r2SCAN+U run on rhombohedral iron trifluoride (R-3) finished: net spin moment = 0.0 μ_B/atom
r2SCAN meta-GGA run on tetragonal IrMnRh (P4mm) finished: maximum on-site magnetic moment = 3.53 μB, spontaneous magnetization = 0.00 T, absolute value of the spin polarization at EF = 0.0 %, lowest energy among non-FM spin configurations, referenced to FM = -341 meV per magnetic atom
DFT (PBE) run on hexagonal rhenium tetraboride (P63/mmc) finished: density ρ = 9.44 g/cm3, energy of cohesion = 6.76 eV per atom, DOS at the Fermi level = 0.20 per eV per atom
r2SCAN+rVV10 run on hexagonal LiNp3Sb5 (P63/mcm) (remark: the magnetic order is undecided) finished: maximum on-site magnetic moment = 3.69 μB, spontaneous magnetization = 0.18 T, absolute value of the spin polarization at EF = 11 %, lowest energy among non-FM spin configurations, referenced to FM = -1 meV per magnetic atom
DFT (PBEsol) run on Rb3(OH)3·2H2O (Pm) finished: E_f = -1.3 eV per atom
r2SCAN+U run on hexagonal I3RbV (P63/mmc) finished: maximum on-site magnetic moment = 2.68 μB, spontaneous magnetization = 0.00 T, lowest energy among non-FM spin configurations, referenced to FM = -53 meV per magnetic atom [experimental value: ordered moment = 1.4 μB (for V, extrapolated to 0 K)]
rev-vdW-DF2 run on rhombohedral As2RaSn2 (R-3m) finished: E_f = -0.5 eV per atom
r2SCAN meta-GGA run on tetragonal BCsF6 (I-4m2) finished: density ρ = 2.95 g/cm3, E_hull (compound itself excluded from the hull) = 177 meV/atom, energy of cohesion = 3.80 eV per atom
r2SCAN+rVV10 run on orthorhombic CsCuTe4 (P212121) finished: cell volume per atom = 37 Å³/atom
r2SCAN meta-GGA run on orthorhombic Cr2NbO8Ta (Imm2) finished: density ρ = 6.44 g/cm3, E_hull (compound itself excluded from the hull) = 4 meV/atom, energy of cohesion = 6.44 eV per atom
r2SCAN0 run on perovskite caesium calcium fluoride finished: cell volume per atom = 18 Å³/atom
DFT (PBE) run on orthorhombic Mn4Os2Si3Ti3 (Imm2) finished: net spin moment = 0.3 μ_B/atom
r2SCAN meta-GGA run on hexagonal InPtSc (P-62m) finished: modulus of rigidity (G) = 36 GPa, elastic modulus (E) = 99 GPa
r2SCANh run on Ba2YTaO6 (I4/m) finished: theoretical minimum direct band gap = 4.94 eV, density ρ = 7.09 g/cm3, E_hull (compound itself excluded from the hull) = -87 meV/atom [experimental value: Ba2YTaO6 (Fm-3m): band gap = 4.6 eV (powder, diffuse reflectance)]
r2SCAN meta-GGA run on orthorhombic Ga4Hf5Pb (Pmmn) finished: E_f = -0.5 eV per atom
HSE06 hybrid DFT run on orthorhombic AcInNb2O7 (Amm2) finished: theoretical band gap = 1.7 eV